Computed values

Q: What does HSE06 hybrid DFT give for Au3AgIn3Sb2 (I-4m2, no. 119) ((110) in-plane biaxial strain of -1%)?
A: The density of states N(E) averaged over approximately E_F ± 0.2 eV is 0.232 states/eV per atom, the energy relative to the unstrained structure is 0.850 meV/atom and the direction-averaged in-plane stress σ_ip (positive for tension) is -0.664 GPa.

Task: estimate the MACE-MPA-0+D3(BJ) (machine-learned potential) result for AuS2TaO7 (Cmcm, no. 63).
Answer: formation energy from the elements -1.57 eV per atom

Q: What does HSE06 hybrid DFT give for TaAg3Al2 (P63/mmc)?
A: The calculated band-gap energy is 0.00 eV.

Task: estimate the MACE-MPA-0+D3(BJ) (machine-learned potential) result for CuAgGa2S3Te (Cm) (remark: without LO-TO splitting).
Answer: maximum zone-center phonon frequency (no LO-TO splitting) 313 cm⁻¹

Q: What does DFT (PBEsol) give for FePt3 (I4/mmm, no. 139) ((001) in-plane biaxial strain of +0.75%)?
A: The lattice parameter a is 3.885 Å, the c-axis lattice parameter is 7.631 Å, the calculated density is 18.48 g cm⁻³, the average nearest-neighbour interatomic distance is 2.723 Å, the shortest bond length from Pt to its first coordination sphere is 2.723 Å and the distance from Pt to its farthest first-shell neighbor is 2.747 Å.
As measured, unstrained FePt3 (isoferroplatinum, Pm-3m) has a density of 18.42 g/cm³ (calculated from X-ray cell).

Task: estimate the r²SCAN+D4 result for C16H10HgN4S4 (C2).
Answer: calculated lowest direct bandgap 2.732 eV

Task: estimate the vdW-DF2 result for TaTiW2 (Fm-3m, no. 225).
Answer: formation energy from the elements -0.02 eV per atom

Q: What does PBEsol+D3(BJ) give for COTe (R3m, no. 160)?
A: The arithmetic mean of the Voigt and Reuss shear moduli is 5.92 GPa, the Young's modulus E in the Hill approximation is 14.56 GPa, the stiffness matrix element C11 is 13.22 GPa, the stiffness matrix element C12 is 4.40 GPa and the stiffness matrix element C13 is 2.01 GPa.

Task: estimate the HSE06+D3(BJ) result for Pt3Nb2S8 (P-3m1).
Answer: calculated lowest direct bandgap 2.734 eV

Task: estimate the DFT (PBEsol) result for SnMnO4 (P21/c) (remark: doubtful).
Answer: CBM effective mass 1.12 m_0

Task: estimate the DFT (PBEsol) result for Ag2CdZn3Ga2S8 (P1, no. 1).
Answer: volume 20.7 Å^3/atom

Q: What does GW (G0W0@r²SCAN) give for Bi6S2Te7 (C2/m, no. 12)?
A: The calculated lowest direct bandgap is 0.725 eV.

Q: What does PET-MAD-S 1.6 (machine-learned potential) give for SrSnO3 (strontium stannate) (R-3, no. 148)?
A: The volume is 14.7 Å^3/atom.
Experimentally, SrSnO3 (Pnma) has a volume of 13.13 Å³/atom (diffraction).

Q: What does vdW-DF-cx give for Hf4Ru3Zn (P4/mmm, no. 123)?
A: The volume is 16.8 Å^3/atom.

Task: estimate the PBEsol+D3(BJ) result for C7H7NO2Se4 (P2_1/c, no. 14).
Answer: directionally averaged hole effective mass (harmonic mean) 2.558 m_0

Q: What does DFT-LDA give for Ruddlesden-Popper Ba2ZrO4 (uniaxially strained by +3% along [001])?
A: The volume is 16.4 Å^3/atom.
As measured, unstrained Ba2ZrO4 (I4/mmm) has a volume of 17.16 Å³/atom (diffraction).